Calculations on NbYO₄ in P2/c with PBEsol yield a volume per atom of 12.0 Å3/atom. Experimentally, NbYO4 (C2/c) has a volume of 12.36 Å³/atom (diffraction). With r²SCAN, we obtain for Cd₂Hg₂Se₃Te in Pm (under biaxial strain of +1.5% in the (100) plane, other dimensions fixed) an E_strained − E_unstrained of 4.419 meV per atom and an average in-plane stress (σ_xx + σ_yy)/2 (tensile > 0) of 1.487 GPa. With HSE06, we obtain for Mg₂GeSe₄ in I4̄2m a bulk modulus K of 30 GPa. With DSH, we obtain for Bi₃CuO₆ in P2/m a calculated band gap E_g of 2.24 eV. With PBEsol, we obtain for Pd₃ZnY₂ in R3̄m a c33 of 219.0 GPa, a c44 of 31.69 GPa, a Voigt-Reuss-Hill Poisson ratio ν_VRH of 0.324, a longitudinal wave velocity of the polycrystalline aggregate of 4.652 km s⁻¹, a S-wave velocity of the polycrystalline material of 2.373 km s⁻¹ and a Debye temperature (elastic) of 301.7 K. With HSE06, we obtain for PdB in P4/nmm (remark: doubtful: the k-mesh, or the interpolation on it, may be too coarse) a DOS near E_F (about ±0.2 eV) of 0.182 states/eV per atom and a Fermi-surface average of v_F of 6.070 10⁵ m/s. With HSE06, we obtain for AuAg₃S₂ in R3̄m a volume per atom of 26.3 Å3/atom. In experiments on AuAg3S2 (P4132), the volume is 19.13 Å³/atom (diffraction). With PET-OMAD-S (machine-learned potential), we obtain for Re₃C in P6̄m2 a volume per atom of 12.2 Å3/atom. Calculations on CuAu₂Pt in Cmmm with EAM (force field) yield a volume per atom of 15.0 Å3/atom. With PET-MAD-S 1.6 (machine-learned potential), we obtain for InCu₂Mg₃ in P4/mmm ((001)-plane biaxial strain: +0.75%) (remark: without LO-TO splitting) a top zone-centre optical mode of 284 cm^-1. Calculations on V10NiPt in P-1 with HSE06 yield a calculated band gap E_g of 0.00 eV. Calculations on Al₃AsSb₂ in I4̄m2 ((001)-plane biaxial strain: -1.2%) with r²SCAN yield an out-of-plane strain ε_⊥ for the (001) orientation of 1.137 %.